Cu3P12RuSi8 (space group P1); r2SCAN; enthalpy of formation -0.23 eV/atom
Pb4Se5Tl (space group I4/mmm); r2SCAN+rVV10; shear modulus 23 GPa; E 60 GPa
As4MgSn2Zn (space group I-4), Nb substituting for Sn (NbSn); the study of a defect (r2SCAN+rVV10, against HSE06's band edges); ΔH_f of the defect at E_F = E_VBM + E_g/2 in its most favorable growth limit 2.22 eV; formation energy of the defect on its preferred site (Fermi level at midgap, most favourable chemical potentials) 2.22 eV
N6Ra5Si2 (space group P212121); r2SCAN; net magnetic moment μ 0.00 Bohr magnetons per atom
Ni3RhSi8 (space group Pm-3m), (1 1 1) slab, spin polarization neglected; RPBE; surface energy per unit area 0.88 J/m²
Pd2Pt (space group P-3m1); r2SCAN; max. atomic moment 0.43 Bohr magnetons; magnetization 0.31 T; magnitude of the spin polarisation P at the Fermi energy 47 %; energy of the lowest non-ferromagnetic order relative to the ferromagnetic state 5 meV per magnetic atom
PaOBr3 (space group C2/m); r2SCAN+rVV10; volume per atom 28.8 Å^3/atom; vs expt.: volume 27.98 Å³/atom (diffraction)
Hf4N5 (space group I4/m); r2SCAN; volume per atom 12.5 Å^3/atom
CaRh3Si2 (space group Imma); r2SCAN; average energy of a set of vacancies 1.86 eV
Ba4SbCl5 (space group Immm), (015) surface; r2SCAN; surface energy per unit area 0.27 J/m²
Ga2MoO6 (space group P42/mnm), H interstitial defect (H_i); r2SCAN (remark: may include the filling of a band); E_b of one added H atom 0.90 eV
F32Ge7Zr (space group I-43m); optB86b-vdW; enthalpy of formation -2.56 eV/atom